First-principles data

When orthorhombic Nb$_{4}$Ni (No. 69) is calculated with PBEsol, the electronic DOS in a window of about ±0.2 eV centered on the Fermi energy is 0.984 states/eV per atom. When orthorhombic Sr$_{2}$AgAl (No. 38) is calculated with r²SCAN, the electronic DOS in a window of about ±0.2 eV centered on the Fermi energy is 0.785 states/eV per atom, the average Fermi velocity is 4.170 10⁵ m/s, the direction-averaged Drude plasma frequency is 3.904 eV and the orientation-averaged ρλ product is 16.97 10⁻¹⁶ Ω m². We ran LDA on rhombohedral In$_{3}$Ga$_{2}$P$_{2}$Sb$_{3}$ (No. 160) (remark: without LO-TO splitting) and found that its highest phonon wavenumber at q = 0 (without LO–TO splitting) is 320 cm⁻¹. We ran MACE-MPA-0 (machine-learned potential) on monoclinic Sn$_{2}$Ge$_{4}$Se$_{2}$TeS$_{3}$ (No. 8) and found that its bulk elastic modulus is 31 GPa. When L12 CrPd3 (Pm-3m) (-0.5% uniaxial strain along [001]) is calculated with PBEsol, the V/N is 14.2 A^3/atom. When ErMnCo4 (F-43m) is calculated with r²SCAN, the ΔH$_{f}$ is -0.24 eV per atom. We ran r2SCAN+SOC on monoclinic Pb$_{3}$SnS$_{4}$ (No. 12) (biaxial ε$_{∥}$ = +1.5%, (001) plane) and found that its V/N is 26.4 A^3/atom. When monoclinic SrZn$_{2}$Bi$_{2}$ (No. 12) is calculated with r²SCAN, the calculated electronic band gap is 0.00 eV. We ran PBEsol on monoclinic Ga$_{3}$PAsSb (No. 8) and found that its longitudinal sound speed in the polycrystalline material is 4.861 km/s, its polycrystalline transverse sound velocity is 2.828 km/s and its elastic-constant Debye temperature T$_{D}$ is 325.8 K. When FrFeF6 (R-3m) is calculated with r2SCAN+rVV10, the V/N is 17.2 A^3/atom. When monoclinic BaBi$_{2}$O$_{4}$ (No. 12) is calculated with RS-DDH, the calculated electronic band gap is 4.23 eV. When monoclinic Ta$_{2}$O$_{5}$ (No. 12) (biaxial ε$_{∥}$ = +1%, (100) plane) is calculated with r2SCAN+D3(BJ)-ATM+SOC, the E(ε) − E(0) is 1.744 meV/atom and the mean in-plane stress σ$_{∥}$ (positive = tensile) is 1.638 GPa. When trigonal SrSnV$_{2}$O$_{8}$ (No. 164) (biaxial ε$_{∥}$ = -3%, (11$\bar{2}$0) plane) is calculated with r²SCAN, the calculated direct gap E$_{g}$,dir is 3.800 eV. We ran r²SCAN on tetragonal Rb$_{2}$Mg$_{2}$SbBi (No. 99) and found that its calculated electronic band gap is 1.24 eV. We ran HSE06 on monoclinic Pd$_{8}$SnGe (No. 12) and found that its V/N is 16.6 A^3/atom. When unstrained NaCl (Fm-3m) is measured, the exciton binding energy is 0.9 eV (Frenkel exciton, gap minus lowest exciton energy) and the refractive index is 1.522 (at 3800 nm). When rock salt NaCl (No. 225) (biaxial ε$_{∥}$ = +1.6%, (110) plane) is calculated with G0W0+BSE, the binding energy E$_{b}$ of the lowest-energy direct exciton is 0.859 eV, the E$_{opt}$ (first bright exciton) is 7.100 eV and the n$_{BSE}$(589 nm) is 1.662. Experiment gives NaInO2 (layered structure) a band gap of 3.9 eV. We ran HSE06 on NaInO2 (P63/mmc) and found that its calculated electronic band gap is 3.50 eV. We ran r2SCAN+SOC on Sr3PBr3 (Pm-3m) and found that its directionally averaged hole effective mass (harmonic mean) is 0.465 mₑ. When tetragonal BeAl$_{2}$SiN$_{4}$ (No. 121) is calculated with r²SCAN (remark: without LO-TO splitting), the highest phonon wavenumber at q = 0 (without LO–TO splitting) is 822 cm⁻¹. When PtS (P42/m) (-0.75% biaxial strain in the (001) plane) is calculated with HSE06, the out-of-plane strain ε$_{⊥}$ for the (001) orientation is 0.639 %. We ran HISS on monoclinic W$_{2}$AlInO$_{8}$ (No. 8) and found that its V/N is 10.7 A^3/atom. When tetragonal In$_{2}$BiAs (No. 122) is calculated with r²SCAN, the ΔH$_{f}$ is -0.22 eV per atom. Experiment gives unstrained Sb2Se2Te (R3m) a volume of 28.79 Å³/atom (diffraction). When rhombohedral Sb$_{2}$Se$_{2}$Te (No. 160) (uniaxial strain ∥ [0001]: -2%) is calculated with rVV10, the V/N is 29.8 A^3/atom. When tetragonal WV$_{2}$Cr (No. 99) is calculated with HSE06, the V/N is 13.2 A^3/atom.